Simulation summary

Formula, Space group, Theory, Average volume per atom [Å^3/atom], experiment
BeK3F5, "I4/mcm, No. 140", PBEsol, 15.0, BeK3F5 (P4/ncc): volume 15.38 Å³/atom (diffraction)
Bi3PbSc4, "Pm-3m, No. 221", r²SCAN+rVV10, 26.6, -